Simulation summary

According to PBE+D3(BJ), ZnCd$_3$Se$_4$ (I$\bar{4}$2m) (-1.6% uniaxial strain along [110]) (remark: without LO-TO splitting) has a top zone-centre optical mode of 197 cm⁻¹. According to PET-OMAD-S (machine-learned potential), HfTiMoN$_3$ (P3m1) (remark: without LO-TO splitting) has a top zone-centre optical mode of 586 cm⁻¹. According to PET-OMat-S (machine-learned potential), CdSnN2 (P-4m2) (remark: without LO-TO splitting) has a top zone-centre optical mode of 541 cm⁻¹. According to PBEsol, GeSiO$_4$ (Cmmm) (+3% biaxial strain in the (001) plane, other dimensions held) (remark: without LO-TO splitting) has a top zone-centre optical mode of 802 cm⁻¹. At the PBEsol level, SnGeSi$_4$ (Imm2) (-1.5% biaxial strain in the (001) plane) (remark: without LO-TO splitting) shows a top zone-centre optical mode of 470 cm⁻¹. At the PET-OMat-S (machine-learned potential) level, Fe$_2$PdCu (P3m1) (remark: without LO-TO splitting) shows a top zone-centre optical mode of 262 cm⁻¹. According to PET-OMat-S (machine-learned potential), YInAlN$_3$ (P3m1) (remark: without LO-TO splitting) has a top zone-centre optical mode of 611 cm⁻¹. According to PET-OMat-S+D3(BJ) (machine-learned potential), In8Se5S3 (Cm) (remark: without LO-TO splitting) has a top zone-centre optical mode of 277 cm⁻¹. At the PBEsol level, SiO$_2$ (P2$_1$2$_1$2$_1$) (remark: without LO-TO splitting) shows a top zone-centre optical mode of 1184 cm⁻¹. When SiO2 (P42/mnm) is measured, the highest zone-centre phonon is 966.2 cm⁻¹ (Raman). According to SevenNet-0 (machine-learned potential), Mg$_4$GeSnO$_8$ (P3m1) (remark: without LO-TO splitting) has a top zone-centre optical mode of 709 cm⁻¹. At the SevenNet-0 (machine-learned potential) level, a 2D slab of Cd$_2$ZnCl$_6$ (remark: without LO-TO splitting) shows a top zone-centre optical mode of 208 cm⁻¹. According to r²SCAN+rVV10, PbO (P4/nmm) (on the lattice of SnO) (remark: without LO-TO splitting) has a top zone-centre optical mode of 504 cm⁻¹.